{"compound": "Mg4Zn3O7", "space_group": "#160", "method": "r²SCAN", "effective mass of electrons [mₑ]": 0.37}
{"compound": "orthorhombic PbO", "system": "at p = 1 GPa", "experiment": "PbO (P4/nmm) at ambient pressure: smallest direct gap 2.84 eV (300 K, optical absorption)", "method": "HSEsol", "calculated lowest direct band-gap energy E_dir [eV]": 3.221}
{"compound": "Nb2FeNi9", "space_group": "#123", "method": "HSE06", "electronic DOS in a window of about ±0.4 eV centered on the Fermi energy [states/eV per atom]": 0.482, "spin polarization near the Fermi level [%]": 1.87, "maximum atom-resolved spin moment [μ_B]": 3.675}
{"compound": "PuGa2", "space_group": "#191", "system": "(11-20) biaxial strain, ε = +1.5%", "method": "LDA", "electronic DOS in a window of about ±0.2 eV centered on the Fermi energy [states/eV per atom]": 2.437, "Fermi velocity averaged over the Fermi surface [10⁵ m/s]": 1.236, "spin polarization near the Fermi level [%]": 72.76, "maximum atom-resolved spin moment [μ_B]": 5.123}
{"compound": "BaRuN3", "space_group": "#26", "method": "r²SCAN", "volume per atom [A^3/atom]": 18.3}
{"compound": "RuNi2Pt2Pd", "space_group": "#107", "method": "r²SCAN", "remark": "doubtful", "volume per atom [A^3/atom]": 13.5}
{"compound": "Mg4Sb2N", "space_group": "#139", "method": "PET-OMat-S (machine-learned potential)", "remark": "without LO-TO splitting", "highest Γ-point phonon frequency [cm-1]": 458}
{"compound": "Rh7In", "space_group": "#225", "method": "PET-OMat-S (machine-learned potential)", "formation energy per atom [eV per atom]": -0.07}